GaAu2Mg in Fm-3m, No. 225; LDA; volume 16.3 Å³/atom [lab value: GaAu2Mg (P63/mmc): volume 17.91 Å³/atom (297 K, diffraction)]
Pb3Se4 in C2/m, No. 12; r2SCAN; density of states within about 0.2 eV of the Fermi energy 0.508 states/eV per atom
C22H18O2 in P-1; rVV10; longest C–neighbour distance in the first coordination sphere 1.522 Å
Sn2IrMg in Cmcm, No. 63; LDA (remark: doubtful: it includes the strain energy of another functional's geometry); ΔEf -0.32 eV atom⁻¹